First-principles data

- WMoS3Se (P3m1), +1% biaxial strain in the (0001) plane: optB88-vdW electron band mass 0.44 m_e
- zinc-blende AlP (F-43m, No. 216): PBEsol average high-frequency dielectric constant 8.332, static refractive index n(0) averaged over directions 2.887, birefringence Δn (ne − no) 0.000; vs lab value: electronic permittivity 7.54, refractive index 3 (zincblende, at 500 nm)
- Mn3 Pt1 Te4 (C2/m, No. 12), moments aligned ferromagnetically: WC density of states within about 0.4 eV of the Fermi energy 0.765 states/eV per atom, spin polarisation near the Fermi level -25.98 %, maximum atom-resolved spin moment 3.351 μB
- Mn1 N1 (I-4m2, No. 119), ε_biax = +1.5% in the (001) plane: PBE net magnetization 0.00 μ_B/atom